{"compound": "LuH2I", "space_group": "R-3m", "method": "DD-r2SCANH", "computed minimum vertical band gap [eV]": 3.296}
{"compound": "Al7As3Sb4", "space_group": "R3m", "method": "DFT-HSE06", "computed minimum vertical band gap [eV]": 1.154}
{"compound": "CaCdZn2S4", "space_group": "Amm2", "system": "uniaxially strained by -0.75% along [100]", "method": "DFT-r2SCAN", "computed minimum vertical band gap [eV]": 2.162}
{"compound": "PbHg2Zn2Se5", "space_group": "I-4m2", "method": "HSEsol", "computed minimum vertical band gap [eV]": 1.244, "hole effective mass (harmonic mean over directions) [m0]": 0.779}
{"compound": "Li3OI", "space_group": "Pm-3m", "method": "LC-ωPBE", "computed minimum vertical band gap [eV]": 10.55}
{"compound": "MgSbSe2I", "space_group": "C2/m", "system": "-0.8% uniaxial strain along [100]", "method": "DFT-HSE06", "computed minimum vertical band gap [eV]": 1.903}
{"compound": "LuHBr2", "space_group": "P63/mmc", "method": "HSE06+D3(BJ)", "computed minimum vertical band gap [eV]": 4.630, "hole effective mass (harmonic mean over directions) [m0]": 0.958}
{"compound": "InAlN2", "space_group": "P3m1", "system": "at a pressure of 7.5 GPa", "method": "GLLB-SC", "computed minimum vertical band gap [eV]": 2.182, "experimental value": "Al0.5In0.5N (alloy, wurtzite, P63mc): optical gap = 2.56 eV (film, sputtered on sapphire, degenerate n-type 10^20-10^21 cm-3, Burstein-Moss shifted)"}
{"compound": "chalcopyrite CdSnP2", "space_group": "I-42d", "method": "B1WC", "computed minimum vertical band gap [eV]": 1.135, "experimental value": "band gap = 1.17 eV"}
{"compound": "ZnCdSSe", "space_group": "Cm", "system": "at a pressure of 0.5 GPa", "method": "DFT-PBEsol", "computed minimum vertical band gap [eV]": 1.041, "experimental value": "Cd0.5Zn0.5S0.5Se0.5 (wurtzite, P63mc): band gap = 2.43 eV (film, 300 K, optical transmission)"}
{"compound": "GaAlN2", "space_group": "P3m1", "method": "DFT (LDA)", "computed minimum vertical band gap [eV]": 3.052}
{"compound": "Ir2SbAsSe2", "space_group": "P21", "method": "DFT-r2SCAN", "computed minimum vertical band gap [eV]": 1.717}